HfZrV6Ge4 (Amm2), -1.2% biaxial strain in the (001) plane / HSE06 / E_strained − E_unstrained: 4.521 meV per atom / average in-plane stress (tensile positive): -4.067 GPa
Rh-Ag-Cu-Al compound RhAgCu5Al (Pmm2, #25) / SevenNet-l3i5 (machine-learned potential) / lowest zone-centre optic mode frequency (negative when imaginary): 91.59 cm^-1
lanthanum yttrium oxide LaYO3 (R-3, #148), at 6 gigapascals / WC / atomic volume: 15.0 Å^3/atom
indium aluminum phosphide In3Al2P5 (C2/m, #12), (001)-plane biaxial strain: -1.2% / GAM / theoretical E_gap: 0.00 eV [lab value: In3Al2P5 (alloy, P63mc): band gap = 2.23 eV (nanostructure, 300 K, photoluminescence)]
nickel thallium telluride NiTlTe (C2/m, #12) / PBEsol / E_form: -0.10 eV atom⁻¹
CaTiF6 (Fm-3m), +1% biaxial strain in the (001) plane / r2SCAN / E_strained − E_unstrained: 1.252 meV per atom / average in-plane stress (tensile positive): 1.677 GPa
gadolinium oxide GdO2 (C2/m, #12) / PBEsol / shortest distance between gadolinium and a neighbouring atom: 2.264 Å
Sr3Fe3Si2NbO14 (P321, #150), ++− spin pattern / DD-RSH-CAM / theoretical E_gap: 6.17 eV
CsBe4As3 (P4/mmm) / PBEsol / c13: 24.03 GPa / c33: 76.77 GPa / c44: 34.89 GPa / Poisson's ratio from the Hill-averaged bulk and shear moduli: 0.203 / polycrystalline longitudinal sound velocity: 4.693 km s⁻¹ / transverse sound velocity vt of the polycrystalline aggregate: 2.865 km s⁻¹
Cr-Pt compound CrPt7 (I4/mmm, #139) / r2SCAN / lattice parameter a: 3.918 Å / unit-cell edge length c: 15.72 Å / crystallographic density Dx: 19.51 g/cm^3 / average nearest-neighbor distance: 2.741 Å / minimum distance from Cr to its nearest neighbors: 2.731 Å / maximum distance from Cr to its first-shell neighbors: 2.771 Å
tin tantalum telluride Sn2TaTe6 (C2/m, #12) / r2SCAN+rVV10 / density of states within about 0.2 eV of the Fermi energy: 0.362 states/eV per atom
Te2O3F2 (P-1), +2.4% uniaxial strain along [100] / HSE06+D3(BJ) / photon energy at which the absorption coefficient reaches 10 μm⁻¹: 4.966 eV / reflectance at 589 nm: 11.58 % / refractive index n (λ = 589 nm): 2.031 / 589 nm extinction coefficient: 0.000 / refractive index n (λ = 193 nm): 2.182 / 193 nm extinction coefficient: 1.133
lead tin zinc telluride PbSn2ZnTe4 (Pmm2, #25), at 1.5 gigapascals / WC / atomic volume: 28.7 Å^3/atom
VPt3 (I4/mmm), on the lattice of VAg3 / PBEsol / average nearest-neighbor distance: 2.843 Å / mean Pt-site bond distance (CN = 12): 2.844 Å
cerium copper silicide CeCu2Si2 (I4/mmm, #139), at 8 gigapascals / r2SCAN / volume change: -5.527 %
Ti3Ag3Au (Cmmm), -2.4% biaxial strain in the (010) plane, other dimensions held / PET-OMat-S (machine-learned potential) / E_strained − E_unstrained: 17.28 meV per atom / average in-plane stress (tensile positive): -7.091 GPa
uranium bismuth telluride UBiTe (P4/nmm, #129), +3% biaxial strain in (001), no Poisson relaxation / HSE06 / theoretical E_gap: 0.00 eV
Ba2CdSeO6 (Fm-3m, #225) / HSE06 / theoretical minimum direct band gap: 1.766 eV / GH: 65.73 GPa / Hill Young's modulus EH: 168.4 GPa / c11: 210.4 GPa / c12: 86.78 GPa / c44: 68.49 GPa
GaAl4N2P3 (R3m, #160), (10-10)-plane biaxial strain: -0.8% / HSE06 / theoretical minimum direct band gap: 0.486 eV
Mo2TaV3C4 (P-3m1) / PBEsol / E_form: -0.29 eV atom⁻¹
Ba3FeSb2O6 (P-3m1, #164) / HSE03 / max. atomic spin moment ms: 3.633 μ_B
magnesium zinc sulfide MgZnS2 (P3m1, #156) / LDA / orientationally averaged effective hole mass (harmonic average): 0.497 m_0
alpha-B (R-3m, #166), uniaxial strain ∥ [11-20]: -1.6% / TASK / average electron effective mass: 0.53 m_0 [lab value: unstrained B (β-rhombohedral, R-3m): electron mass = 4.5 m_e]
Rh-Au-Cu compound RhAu3Cu4 (I4/mmm, #139) / HISS / bulk modulus: 152 GPa